compound	symmetry	case	method	remark	result	observed
orthorhombic NFO	Imma, #74	-	r²SCAN	-	theoretical band-gap energy 0.55 eV	-
Ba6Cu2Nb5O21	P2/m	-	r²SCAN	-	cell volume per atom 13.8 Å^3/atom	-
cubic silicon dioxide	Ia-3d, #230	-	r2SCAN0	-	magnetization M 0.00 μ_B/atom	-
triclinic C42H22O2N6S8	P-1, #2	-	G₀W₀@r2SCAN	-	theoretical E_g,dir − E_g (G0W0, no excitonic effects) 0.32 eV	-
orthorhombic ScHfTi2CoPd11	Amm2, #38	double counting: fixed, bands: pbesol, kelvin: 600	PBEsol+DMFT at 600 K with a fixed double counting, paramagnetic	-	DMFT spectral gap in the paramagnetic state 0.0 eV; correlation-induced mass enhancement calculated with DMFT 2.09; Sommerfeld coefficient γ per formula unit from DMFT 54.9 mJ/(mol K²); largest long-lived local moment of the paramagnet along a single axis from dynamical mean-field theory 1.10 μ_B; largest single-axis instantaneous local moment from dynamical mean-field theory 1.65 μ_B	-
tetragonal YMnNiGe2	P4/nmm, #129	-	r²SCAN	-	magnetization M 0.00 μ_B/atom	-
CuNb2O6	P222	-	the learned potential PET-MAD, at its own relaxed structure and not DFT's	-	volume after relaxation with a machine learning potential 11.84 Å^3/atom; E_f (MLIP energies, MLIP-relaxed geometries) -2.365 eV/atom; ΔE_MLIP vs. competing phases (all phases MLIP-relaxed) 35 meV/atom	CuNb2O6 (Pbcn): volume 11.26 Å³/atom (diffraction)
orthorhombic Cs2AuBi	Cmcm, #63	(223) slab	r²SCAN	-	surface energy γ 0.20 J m⁻²	-
triclinic Ba5NiO2	P-1, #2	-	r²SCAN	the magnetic order is undecided	maximum local magnetic moment 0.70 μ_B; magnetization 0.00 T; magnitude of the spin polarization at the Fermi level 46 %	-
monoclinic LiAgFeNbO5	C2, #5	-	r²SCAN	-	bulk elastic modulus 110 GPa	-
hexagonal Ge2MoN4	P63/mmc, #194	spin-restricted	r²SCAN	-	cell volume per atom 11.5 Å^3/atom	-
Co3Cu3H2	P-3m1	-	r²SCAN	-	cell volume per atom 9.0 Å^3/atom	-
monoclinic Ni4Bi2S	C2/m, #12	-	r2SCAN+rVV10	-	enthalpy of formation -0.13 eV/atom	-
orthorhombic LaZnO2	Pmm2, #25	-	r²SCAN	-	volumetric mass density 6.54 g/cm3; energy relative to competing phases 91 meV/atom; cohesive energy per atom 5.39 eV/atom; D(E_F) 0.04 per eV per atom	-
triclinic FrFe2Cl7	P-1, #2	-	r2SCAN+U	-	magnetization M 0.00 μ_B/atom	-
monoclinic Sr2RhO5	P21/c, #14	-	r²SCAN	-	shear modulus G 48 GPa; Young modulus 123 GPa	-